Calculated properties

1. SnSiGe2 in R3m: PBE formation energy 0.09 eV/atom
2. orthorhombic ScHS$_{2}$ in Cmc2$_{1}$, +1% biaxial strain in the (010) plane: PBE+D3(BJ) volume 19.0 Å³/atom
3. TiTaGeSi3 in C2: revTPSS density of states within about 0.2 eV of the Fermi level 0.273 states/eV per atom
4. tetragonal Ba$_{2}$SrHf$_{3}$O$_{9}$ in P4/mmm: PBE elastic constant C33 314.6 GPa, elastic constant C44 84.45 GPa, Poisson's ratio (Hill average) 0.242, longitudinal speed of sound in a polycrystal 6.035 km/s, transverse speed of sound in a polycrystal 3.521 km/s, elastic Debye temperature 474.8 K
5. tetragonal ScH$_{2}$F in P4/mmm: PBE bulk modulus 56 GPa
6. gallium monoselenide (GaSe), 2D form, on the lattice of GaS: PBE ionization potential 5.82 eV
7. monoclinic BeMnPCl in Cm: rev-vdW-DF2 largest spin moment on one atom 3.907 μB
8. monoclinic LuYSi$_{2}$O$_{7}$ in C2/c: r2SCAN hole mass (harmonic mean over directions) 2.561 m_e
9. zinc-blende silver monoiodide, +3% biaxial strain in the (001) plane: r2SCAN static dielectric constant 6.7 [experimental value: unstrained AgI (sphalerite, F-43m): static permittivity = 10]
10. monoclinic Zn$_{4}$SeTe$_{3}$ in Pm: Stillinger-Weber (force field) shear modulus (Hill average) 26.00 GPa, Young's modulus (Hill average) 68.80 GPa, Poisson's ratio (Hill average) 0.323, longitudinal speed of sound in a polycrystal 4.222 km/s, transverse speed of sound in a polycrystal 2.158 km/s, elastic Debye temperature 240.3 K
11. Ca2AsCl in P3m1: LDA electron effective mass 0.31 m_e
12. rhombohedral lithium bismuthate (LiBiO$_{3}$) in R-3: PBE formation energy -1.18 eV/atom
13. orthorhombic TlGaTeSe in Amm2: r2SCAN electron effective mass 0.52 m_e
14. monoclinic Ti$_{2}$SiGe in C2/m, +2% biaxial strain in the (001) plane, other dimensions held: revPBE density of states within about 0.2 eV of the Fermi level 0.605 states/eV per atom
15. rhombohedral Hf$_{3}$Zr$_{2}$O$_{10}$ in R-3m, +4.5% biaxial strain in the (10-10) plane: PBEsol electron effective mass 1.05 m_e
16. β-trigermanium tetranitride in P6$_{3}$/m: SevenNet-0 (machine-learned potential) volume 12.7 Å³/atom
17. CoP in Pnma: PBEsol volume 11.1 Å³/atom [experimental value: volume = 11.66 Å³/atom (diffraction)]
18. InGa2Al3N6 in P3m1: r2SCAN (remark: without LO-TO splitting) highest zone-center phonon 838 cm-1
19. tetragonal Rb$_{3}$PbMn$_{2}$F$_{9}$ in P4/mmm: PBE+U volume 18.6 Å³/atom
20. orthorhombic PdSn$_{4}$ in Ccce, -2.25% biaxial strain in the (100) plane, other dimensions held: PBE (remark: doubtful) density of states within about 0.2 eV of the Fermi level 0.345 states/eV per atom
21. rhombohedral ScKH$_{2}$F$_{2}$ in R3m: rev-vdW-DF2 volume 13.7 Å³/atom
22. monoclinic HfTa$_{2}$NbC$_{4}$ in P2/m, +1.5% shear strain between [010] and [001]: r2SCAN mean distance to the nearest neighbour 2.235 Å
23. In2PAs in P-4m2: GFN1-xTB (tight binding) elastic constant C44 23.29 GPa, Poisson's ratio (Hill average) 0.360, Vickers hardness (empirical estimate) 2.815 GPa, longitudinal speed of sound in a polycrystal 4.086 km/s, transverse speed of sound in a polycrystal 1.910 km/s, elastic Debye temperature 212.7 K
24. orthorhombic HfZr$_{3}$Si$_{4}$ in Pmmm, on the lattice of HfTi3Si4: PBEsol mean distance to the nearest neighbour 2.637 Å, mean distance from the Zr site to its 12 nearest neighbours 2.772 Å